[HSE] K3Ti3N5 (Cmc2_1): computed band-gap energy = 2.85 eV
[r2SCAN+U] Cu2NiF8 (P2_1): computed band-gap energy = 1.20 eV
[r2SCAN+rVV10] CaIn4S5 (Imm2): computed band-gap energy = 0.00 eV
[r²SCAN] VZnC (P4/nmm): computed band-gap energy = 0.00 eV
[HSE] FrRb2NaRu2O8 (P-3m1): computed band-gap energy = 2.62 eV
[HSE] zinc-blende LiF (F-43m): computed band-gap energy = 10.17 eV [experiment: LiF (Fm-3m): band gap 13.6 eV (direct, at zone centre)]
[HSEsol] BaS2 (C2/c): computed band-gap energy = 2.63 eV [experiment: BaS2 (C2/c): band gap 2.72 eV (nanostructure, diffuse reflectance)]
[r²SCAN] BiCrO3 (R3c): computed band-gap energy = 2.29 eV [experiment: BiCrO3 (monoclinic distorted perovskite, C2/c): band gap 1.4 eV (powder, soft X-ray emission and absorption)]
[r2SCAN+U] ScVO3 (P6_3mc): computed band-gap energy = 0.25 eV
[HSE] Cs2PbZnO4 (I-4): computed band-gap energy = 2.39 eV
[r2SCAN+rVV10] Nb2SeS2 (C2): computed band-gap energy = 0.20 eV
[DD-RSH-CAM with spin-orbit coupling] LiSrP (P-6m2): computed band-gap energy = 1.67 eV
[r2SCAN+rVV10] NbRuSe4 (P2/m): computed band-gap energy = 0.00 eV
[HSE] Sn3O4 (P4_2/mbc): computed band-gap energy = 2.36 eV [experiment: Sn3O4 (phase not stated): optical gap 2.73 eV (microwave-hydrothermal flower-like microspheres)]
[r²SCAN] LiHfPtAl (P6_3mc): computed band-gap energy = 0.00 eV
[r²SCAN] Co7Ni (Fm-3m): computed band-gap energy = 0.00 eV
[r²SCAN] La3YSc3AlO12 (P1): computed band-gap energy = 4.67 eV
[HSE] Re(NH3)2O(OH)2·2H2O (P-1): computed band-gap energy = 0.66 eV
[r2SCAN+rVV10] MgZn2Be2Te5 (P2_1): computed band-gap energy = 2.43 eV
[r2SCAN+rVV10] Hg2Cd3Se5 (C2): computed band-gap energy = 1.24 eV
[r²SCAN] RbBH4 (P42/nmc): computed band-gap energy = 6.45 eV
[HSE] Sr3VSb3 (C2/m): computed band-gap energy = 0.00 eV
[r2SCANh] K8CaSc6GeS16 (P2/m): computed band-gap energy = 1.60 eV
[DD-RSH-CAM] K2O (I41/amd): computed band-gap energy = 3.19 eV